Simulation summary

When the (100) surface of Rh3Ga (I4/mmm) (7.7 Å film) is calculated with DFT-LDA, the work function φ is 5.2 eV.

We ran HSE06 hybrid DFT on a (110) thin film of lithium chloride (with a thickness of about 12 Å) and found that its calculated band-gap energy is 5.1 eV.

When the (11-20) surface of Ru2PtAg (R3m) (8.1 Å film) is calculated with r²SCAN+SOC, the work function φ is 4.6 eV.

We ran r2SCAN meta-GGA on Ti2FeIr2PdZnGa (#24) and found that its formation energy per atom is -0.6 eV/atom.

We ran HSE06 hybrid DFT on the neutral point defect Vac_U in UNi4Zn (#216) (vs. pure elements, 24 atoms/cell) (remark: doubtful: it includes the strain energy of another functional's geometry) and found that its formation energy E_f is 2.3 eV.

We ran HSE06 hybrid DFT on strontium tetraborate (#31) and found that its a is 10.73 angstrom, its b-axis lattice constant is 4.424 angstrom and its c-axis lattice parameter is 4.231 angstrom. Experimentally, it has a = 10.706, b = 4.431, c = 4.237 Å (diffraction, on the paper's own axes).

We ran BEEF-vdW on the neutral point defect Vac_Si (14-fold site) in HfMoSi4 (#123) (vs. pure elements, 24 atoms/cell) (remark: doubtful: it includes the strain energy of another functional's geometry) and found that its formation energy E_f is 2.6 eV.

When the point defect Ru_Si in pyrite-type SiN2 (1/16 substitution) is calculated with mBEEF, the net μ_spin per cell is 1.999 μ_B and the maximum site-projected spin moment is 1.427 μ_B.

When the neutral point defect Vac_C in Zr3NbC2N2 (#187) (supercell size: 32 atoms) is calculated with r²SCAN+D3(BJ), the electronic DOS in a window of about ±0.4 eV centered on the Fermi energy is 0.292 states/eV per atom.

When Y5Ga4 (#12) is calculated with r²SCAN+D3(BJ)-ATM, the average volume per atom is 24 Å³ per atom.

We ran SCAN+rVV10 on the point defect Er_Ti in TiGeO4 (#13) (1/4 substitution) (remark: doubtful) and found that its calculated largest gap near E_F is 1.953 eV.

When the point defect Re_Bi (site 1 of 2) in SrBi2O4 (#12) (1/8 substitution) is calculated with ωB97X (remark: doubtful), the calculated largest gap near E_F is 5.746 eV.

We ran DFT (PBEsol) on the neutral point defect Vac_Al (next to 8 Al and 4 Mo) in TiNbMo2Al12 (#139) (vs. pure elements, 32 atoms/cell) and found that its formation energy E_f is 1.1 eV.

We ran MS0 on a (110)-oriented surface of BaCu4P2 (#12) (slab thickness = 11.4 Å) and found that its electronic DOS in a window of about ±0.2 eV centered on the Fermi energy is 0.319 states/eV per atom.

When a (001)-oriented surface of NaAsS2 (#15) (slab thickness = 5.5 Å) is calculated with HSE06 hybrid DFT, the calculated band-gap energy is 2.1 eV. Experimentally, bulk NaAsS2 (P21/c) has a band gap of 2.23 eV.

When Ag5Sn (Cmmm) is calculated with HSE06 hybrid DFT, the electronic DOS in a window of about ±0.2 eV centered on the Fermi energy is 0.233 states/eV per atom.

We ran HSE06 hybrid DFT on the neutral point defect In_Mg in MgInBi (#216) (supercell size: 24 atoms) and found that its calculated gap between the highest occupied and lowest unoccupied levels is 0.000 eV.

We ran HSE06 hybrid DFT on the point defect Zn_In in Ni3Sn-type Ti3In (1/6 substitution) and found that its ΔE_sub is 0.6 eV.

When the point defect Ga_In (6-fold site) in In7Sn3 (#186) (1/28 substitution) is calculated with DFT (PBEsol), the a is 10.21 angstrom, the c-axis lattice parameter is 5.863 angstrom, the mean distance between the dopant and its 6 nearest neighbours is 2.828 angstrom and the lattice volume change on a per-atom basis is -0.965 %.

When a neutral Ti vacancy (next to 12 Fe and 4 Ti) in Ti3Fe8Al (P3m1) (36-atom cell) is calculated with r2SCAN meta-GGA (remark: doubtful), the mean radial shift ⟨Δr⟩ of the defect's first neighbours (negative if inward) is -0.018 angstrom and the largest displacement of a host atom is 0.092 angstrom.

We ran SevenNet-l3i5 (machine-learned potential) on Co2Cu3Al2 (R3m) and found that its bulk modulus B is 171 GPa.

When perovskite rubidium manganese fluoride (#221) is calculated with DD-RSH-CAM (remark: not the ground state), the magnetization M is 1.0 μB/atom.

We ran rVV10 on GeSe (C2/m) and found that its average volume per atom is 25 Å³ per atom. When GeSe (Pnma) is measured, the volume is 22.57 Å³/atom (diffraction).

When the point defect As_In (site 1 of 2) in In3Te4 (#166) (1/12 substitution) is calculated with HISS, the electronic DOS in a window of about ±0.4 eV centered on the Fermi energy is 0.232 states/eV per atom.